Calculated properties

- ZnCs2Ge3S8 in P21/c, No. 14: optB88-vdW (remark: it relaxed far from the starting structure) cell length a 7.303 angstrom, b 17.127 angstrom, c-axis length 15.004 angstrom, angle β between lattice vectors a and c 124.88 deg
- cubic scandium oxide: rVV10 cell length a 9.916 angstrom [experiment: a = 9.835 Å (296 K, diffraction)]
- KB6 in Pm-3m: r2SCANh cell length a 4.206 angstrom [experiment: a = 4.233 Å (cubic)]
- Ta2AlC MAX phase in P63/mmc: r²SCAN (remark: without LO-TO splitting) highest-frequency Γ mode without LO–TO splitting 667 cm-1
- osmium tetroxide in C2/c, No. 15: GGA-PBE ΔE_f -1.03 eV/atom [experiment: formation enthalpy -394.1 kJ/mol (yellow, 298 K)]
- cubic Laves phase Mo2Zr: GGA-PBE ΔE_f -0.14 eV/atom [experiment: formation enthalpy -17.4 kJ/mol (powder, high-temperature direct synthesis calorimetry)]
- NH4Cl in P-43m: RPBE ΔE_f -0.50 eV/atom [experiment: NH4Cl (solid, Pm-3m): formation enthalpy -314.4 kJ/mol (298 K)]
- CsCl-type thallium chloride: B3LYP highest phonon frequency as q → 0 including the nonanalytic term 145 cm-1, ω_LO(q → 0) 145 cm-1 [experiment: zone-centre LO phonon 158 cm⁻¹ (infrared reflectivity oscillator fit)]
- α-Zn2BaAs2: r2SCAN+D3 cell length a 9.944 angstrom, b 4.219 angstrom, c-axis length 10.816 angstrom [experiment: a = 10.01, b = 4.246, c = 10.91 Å (diffraction, on the paper's own axes)]
- SmScO3 in Pnma: vdW-DF3-opt2 (remark: 4f levels left out) calculated direct gap E_g^dir 4.41 eV [experiment: SmScO3 (Pnma): band gap 5.55 eV (film, ellipsometry)]
- aragonite calcium carbonate in Pnma, No. 62: B3LYP ΔE_f -2.41 eV/atom [experiment: formation enthalpy -2.502 eV/atom (BaCO3 type, 298 K)]
- bcc sodium: r2SCAN+rVV10 cell length a 4.209 angstrom [experiment: a = 4.28 Å (bcc, 298 K)]
- spinel manganese thiochromite in Fd-3m, No. 227: HSE06+D3 (remark: D3 may have made this false) V/N 18.0 A^3/atom [experiment: volume 18.45 Å³/atom (diffraction)]
- chalcopyrite copper gallium sulfide in I-42d, No. 122: PBE0 rigidity modulus μ of the isotropic aggregate 37.9 GPa, E_iso 98.2 GPa, isotropic Poisson ratio ν 0.297, elastic modulus C11 110 GPa, elastic modulus C12 63.0 GPa, elastic modulus C13 65.8 GPa
- wolframite-type magnesium molybdate: PBE0 ΔE_f -2.29 eV/atom [experiment: MgMoO4 (C2/m): formation enthalpy -329.9 kcal/mol, or -2.384 eV/atom (298 K)]
- olivine lithium nickel phosphate: HSEsol highest phonon frequency as q → 0 including the nonanalytic term 1208 cm-1
- RTA (rubidium titanyl arsenate): r2SCAN+rVV10 E_coh 5.27 eV/atom
- SrSeO4 in P21/c: SCAN V/N 14.4 A^3/atom [experiment: volume 14.52 Å³/atom (diffraction)]
- trirutile cobalt tantalate: GGA-PBEsol calculated direct gap E_g^dir 0.29 eV [experiment: optical gap 3.22 eV (taking the gap as direct, at an unstated temperature, by diffuse reflectance, on a powder)]
- HfB2O5 in P21/c: PBE+D3 ΔE_f -2.84 eV/atom
- Na2ZnGe2Se6 in I4/mcm: HSE06+D3 V/N 24.2 A^3/atom [experiment: volume 25.62 Å³/atom (293 K, diffraction)]
- dicalcium nitride in R-3m, No. 166: HSEsol, Reuss's bound, as under hydrostatic pressure bulk modulus B 35 GPa [experiment: bulk modulus 45 GPa (synchrotron powder XRD in a diamond-anvil cell at room temperature)]
- spinel-type potassium tetracyanomercurate: r2SCAN+D3 bulk modulus B 18 GPa
- B1 potassium chloride: PBE0 calculated bandgap energy 7.16 eV [experiment: band gap 8.5 eV (NaCl structure, approximate value)]
- vacancy-ordered double perovskite cesium tellurium bromide, at the r2SCAN+rVV10 geometry: an optimally tuned hybrid with spin-orbit coupling calculated direct gap E_g^dir 3.55 eV
- brownmillerite Co2Sr2O5 in Ima2, No. 46: PBE+U magnetization M 0.16 μB per atom
- gamma′-Ni3Al in Pm-3m: PBE0 cell length a 3.541 angstrom [experiment: a = 3.57 Å (L1_2 (γ'), 298 K, stoichiometric)]
- tetragonal AuCsCl3 perovskite: HSE06+D3 ΔE_f -1.21 eV/atom
- tungsten ditelluride in Pmn21, No. 31: r²SCAN cell length a 3.512 angstrom, b 6.304 angstrom, c-axis length 15.097 angstrom [experiment: a = 3.496, b = 6.282, c = 14.073 Å (orthorhombic Td, earlier experimental lattice parameter, on the paper's own axes)]
- barium zirconium sulfide Ba2ZrS4 in I4/mmm, No. 139, at the r2SCAN+rVV10 geometry: QSGW with the vertex calculated direct gap E_g^dir 2.03 eV
- C15 Fe2Lu in Fd-3m, No. 227: vdW-DF2 V/N 16.1 A^3/atom
- zinc aluminate spinel, r2SCAN-optimized structure: B3LYP calculated direct gap E_g^dir 6.40 eV